Computed values

Rb6OTe2 (No. 225)
functional: r2SCAN+D3(BJ)-ATM
volume: 37 Å³ per atom

V2Re (No. 164)
functional: TM
volume: 14 Å³ per atom

ZrZnAl2 (P4/mmm)
functional: OFR2
formation energy: -0.5 eV per atom

SnGe3Se4 (No. 8)
functional: rVV10
volume: 30 Å³ per atom

MgZnSeTe (R3m), -1.6% biaxial strain in the (0001) plane
functional: r2SCAN meta-GGA
calculated smallest direct gap: 2.155 eV

NbNiCuAl (No. 186), in the unit cell of ZrNiCuAl
functional: HSE06 hybrid DFT
density of states within about 0.2 eV of the Fermi level: 0.382 states/eV per atom

Zr2Ti2AsSb (No. 107)
functional: GGA-PBEsol
elastic constant C33: 241.4 GPa
elastic constant C44: 57.02 GPa
Poisson's ratio (Hill average): 0.298
longitudinal speed of sound in a polycrystal: 5.594 km/s
transverse speed of sound in a polycrystal: 3.001 km/s
elastic Debye temperature: 376.7 K

FePd (iron palladium) (No. 141), (001)-plane biaxial strain: +1%
functional: LAK
net magnetic moment: 1.7 μB per atom
observed: unstrained Fe0.5Pd0.5 (alloy, Fm-3m): saturation moment per atom = 1.586 μB

B1 strontia, under uniaxial strain of +2.25% in the [001] direction
functional: r2SCAN meta-GGA
remark: without LO-TO splitting
highest zone-center phonon frequency: 230 cm⁻¹
observed: unstrained SrO (Fm-3m): highest zone-centre phonon = 227 cm⁻¹ (infrared dielectric response)

Tl2SnHg2Te4 (C2/m)
functional: HSE06 hybrid DFT
calculated band gap: 0.6 eV

EuAg3Ga (I4mm)
functional: r2SCAN meta-GGA
density of states within about 0.2 eV of the Fermi level: 0.684 states/eV per atom
spin polarisation near the Fermi level: 43.93 %
largest spin moment on one atom: 6.914 μB

In2Al5As4Sb3 (No. 160)
functional: SCAN+rVV10
remark: doubtful: it includes the strain energy of another functional's geometry
formation energy: -0.3 eV per atom